With DFT (PBE), we obtain for ordered Al0.75In0.25N (space group P-43m) (3 GPa) a V/N of 11.6 A^3/atom.
Calculations on GaScO3 (space group Cm) with DFT (PBE) yield a ΔE_f of -2.59 eV per atom.
Calculations on Zn6Te5Se (space group P31m) with HSE06@PBE yield a calculated minimum direct energy gap of 1.942 eV.
Calculations on Ga2InN3 (space group P-3m1) (-1% uniaxial deformation along [11-20]) with DFT (PBE) yield a calculated minimum direct energy gap of 1.085 eV.
Calculations on beta-GaS with DFT-LDA yield a calculated band-gap energy of 1.41 eV. Measurements on GaS (P63/mmc) find a band gap of 2.5 eV.
With DFT (PBEsol), we obtain for CuRhAl2 (space group P4/mmm) a basal-plane ρλ of 8.150 10⁻¹⁶ Ω m² and a product of resistivity and electron mean free path along the c direction of 13.43 10⁻¹⁶ Ω m².
With DFT (r2SCAN), we obtain for SrAl2ZrO6 (space group I-42m) an orientationally averaged effective hole mass (harmonic average) of 1.009 m_e.
With HSE06@PBE, we obtain for cinnabar CdTe a calculated minimum direct energy gap of 0.894 eV. Measurements on CdTe (F-43m) find a band gap of 1.5 eV (bulk).
Calculations on HfTi2VO8 (space group Cmmm) with PET-OMat-S (machine-learned potential) yield a V/N of 11.1 A^3/atom.
Calculations on Sr2AgCrO4 (space group P4/mmm) with PET-OMat-S (machine-learned potential) (remark: not the ground state; without LO-TO splitting) yield a maximum zone-center phonon frequency (no LO-TO splitting) of 580 cm-1.
Calculations on low quartz (SiO2) with rigid-ion Morse (force field) yield a V/N of 12.7 A^3/atom. Measurements on SiO2 (P3121) find a volume of 13.03 Å³/atom (diffraction).
Calculations on ordered AlTe0.5Se0.375S0.125 (space group P3m1) with PBE+D3(BJ) yield a m_e* of 0.55 m_e.
With hybrid DFT (HSE06), we obtain for ferroelectric orthorhombic ZrO2 (under biaxial strain of -1% in the (100) plane) a calculated band-gap energy of 5.57 eV. Experiment gives unstrained ZrO2 (phase not stated) a band gap of 5.8 eV (indirect).
Calculations on Y2CaSe4 (space group Fd-3m) with DFT (PBEsol) yield a m_e* of 0.47 m_e.
With DFT (PBEsol), we obtain for a sheet of Mo2SeTe3 (+0.5% uniaxial strain in its plane, at right angles to a shortest lattice vector) an a of 3.425 Å, a lattice constant b of 5.961 Å, a mean nearest-neighbour distance of 2.612 Å, an out-of-plane distance between the outermost atoms of 3.671 Å, a shortest bond length from Se to its first coordination sphere of 2.525 Å and a longest Se bond length in the first coordination shell of 2.531 Å.
Calculations on La2O2S (space group P-3m1) (at the lattice parameters of Ho2O2S) with DFT (PBEsol) yield a mean nearest-neighbour distance of 2.364 Å and a mean bond length between the La site and its 4 nearest neighbours of 2.273 Å.